First-principles data

CeYNi6B4 in P6/mmm by r2SCAN (remark: doubtful: it includes the strain energy of another functional's geometry) => E<sub>form</sub> -0.40 eV/atom
Sn<sub>2</sub>PbBaO<sub>6</sub> in #123 by PBEsol (remark: doubtful) => reciprocal of the direction-averaged inverse hole effective mass 1.545 m₀
Sn<sub>2</sub>CoFe in #10 by PBE => atomic volume 17.5 Å³ per atom
ZrCu in #221, ε_[110] = -1%, uniaxial by SevenNet-0 (machine-learned potential) => atomic volume 17.5 Å³ per atom
SnSeTe, 2D slab, in the unit cell of MoSeTe by PBE (remark: doubtful) => work function 5.70 eV
Ga<sub>4</sub>P<sub>3</sub>Bi in #115 by PBE => atomic volume 23.5 Å³ per atom
SnHfSi<sub>2</sub>O<sub>8</sub> in #119 by PBE => ρ 6.024 g/cm^3, ⟨d<sub>NN</sub>⟩ 1.724 Å, lattice parameter along the a axis 6.621 Å, c-axis length 6.054 Å, Sn-site bond length averaged over the 8 nearest neighbours 2.215 Å
rhombohedral RbGeI3 in R3m, +3% biaxial strain in the (10-10) plane by HSEsol => calculated energy band gap 0.82 eV
MoAg in R-3m, on the lattice of MoCu by MACE-MPA-0 (machine-learned potential) => polycrystalline shear modulus in the Voigt-Reuss-Hill approximation 73.31 GPa, Young's modulus (Voigt–Reuss–Hill average) 208.4 GPa, single-crystal elastic constant C11 569.0 GPa, single-crystal elastic constant C12 414.0 GPa, single-crystal elastic constant C13 319.2 GPa, single-crystal elastic constant C33 734.0 GPa
InAsAl2N4 in P-42m by PBEsol (remark: doubtful: the cell is unstable against strain in DFT) => single-crystal elastic constant C11 200.5 GPa, single-crystal elastic constant C12 125.1 GPa, single-crystal elastic constant C13 128.6 GPa, single-crystal elastic constant C33 224.3 GPa, single-crystal elastic constant C44 -186.2 GPa
PbNiRbF<sub>7</sub> in #63 by PBE+U => largest atomic spin magnetic moment 1.840 Bohr magnetons
ordered Si<sub>0.5</sub>Ge<sub>0.5</sub> in #187, (0001) plane strained biaxially by +1.6% by r2SCAN => calculated energy band gap 0.54 eV; vs experiment: Si0.5Ge0.5 (alloy, amorphous): optical gap = 1.45 eV (film, hydrogenated a-Si,Ge:H, about 50 at.% Ge, glow discharge, Tauc plot)
InPt<sub>4</sub>Gd in #216, (001) plane strained biaxially by -0.75% by PBEsol => electronic density of states near the Fermi level (within about 0.2 eV) 0.567 states/eV per atom, spin polarization around the Fermi energy -1.37 %, largest atomic spin magnetic moment 6.915 Bohr magnetons, elastic strain energy 1.378 meV per atom, average in-plane stress (tensile positive) -1.670 GPa
TiPdRuSi<sub>6</sub> in #156 by LDA => ρ 5.142 g/cm^3, ⟨d<sub>NN</sub>⟩ 2.436 Å, lattice parameter along the a axis 3.718 Å, c-axis length 11.44 Å, Ti-site bond length averaged over the 8 nearest neighbours 2.615 Å
Al<sub>3</sub>S<sub>4</sub> in #227, applied [001]–[110] shear of +3.38% by revPBE => electronic density of states near the Fermi level (within about 0.4 eV) 0.234 states/eV per atom
Sn<sub>2</sub>Mn<sub>3</sub>V<sub>3</sub> in #6 by SCAN (remark: doubtful: it includes the strain energy of another functional's geometry) => E<sub>form</sub> -0.09 eV/atom
Cu<sub>3</sub>Ag<sub>3</sub>N<sub>2</sub> in #115 by r2SCAN => calculated energy band gap 0.65 eV
AlIn<sub>2</sub>N<sub>3</sub> in #156, (0001) plane strained biaxially by -2% by PBEsol+D3 => calculated energy band gap 0.28 eV
body-centered cubic tantalum by AM05 => atomic volume 17.6 Å³ per atom; vs experiment: volume = 18.01 Å³/atom (diffraction)
Ag<sub>3</sub>Ni in #221 by PBE => E<sub>form</sub> 0.18 eV/atom
CsCl-type RuSc, +3% (111) biaxial strain, out-of-plane dimension fixed by PET-OMAD-S (machine-learned potential) => elastic strain energy 25.46 meV per atom, average in-plane stress (tensile positive) 8.056 GPa
ordered Hf<sub>0.5</sub>Zr<sub>0.5</sub>SiO<sub>4</sub> in #6 by PBE => ρ 5.660 g/cm^3, ⟨d<sub>NN</sub>⟩ 1.746 Å, lattice parameter along the a axis 5.436 Å, lattice parameter b 3.634 Å, c-axis length 6.891 Å, ∠(a, c) of the conventional cell 102.0 deg
Ge3C2 in Cm, +1.5% biaxial strain in the (001) plane by PBE => electronic density of states near the Fermi level (within about 0.2 eV) 0.221 states/eV per atom, elastic strain energy 2.403 meV per atom, average in-plane stress (tensile positive) 2.029 GPa
cubic boron nitride by PBE (remark: without LO-TO splitting) => maximum zone-center phonon frequency (no LO-TO splitting) 1028 cm-1; vs experiment: highest zone-centre phonon = 1054 cm⁻¹
Ge<sub>2</sub>O<sub>3</sub>H<sub>2</sub> in #148 by rev-vdW-DF2 => atomic volume 13.5 Å³ per atom
ordered Al<sub>0.5</sub>Ga<sub>1.5</sub>O<sub>3</sub> in #146, (10-10) plane strained biaxially by -1.6% by PBEsol => c-axis length 13.13 Å, ρ 5.964 g/cm^3, ⟨d<sub>NN</sub>⟩ 1.889 Å, minimum distance from O to its nearest neighbors 1.855 Å, d<sub>max</sub> from O to its first coordination shell 2.115 Å, perpendicular strain ε<sub>⊥</sub> along the (10-10) normal 1.291 %
SnAu<sub>3</sub> in #225, in the unit cell of Au<sub>3</sub>Pb by r2SCAN => lowest zone-center optical phonon frequency (negative if imaginary) 55.76 cm-1
alpha-PbO2-type titanium dioxide by rigid-ion Morse (force field) => bulk modulus K 221 GPa; vs experiment: bulk modulus = 258 GPa (powder)
strontium zirconate in #99, pressurized to 5 GPa by MACE-MPA-0 (machine-learned potential) => ΔH relative to Pm-3m -3.35 meV per atom
InAl<sub>5</sub>As<sub>6</sub> in #157 by PBEsol => E<sub>form</sub> -0.39 eV/atom
ordered Sn<sub>0.25</sub>Si<sub>0.25</sub>Ge<sub>0.5</sub> in #115 by SevenNet-l3i5 (machine-learned potential) => E<sub>form</sub> 0.03 eV/atom
HgPbSeTe in #156 by PET-OMAD-S (machine-learned potential) => atomic volume 35.9 Å³ per atom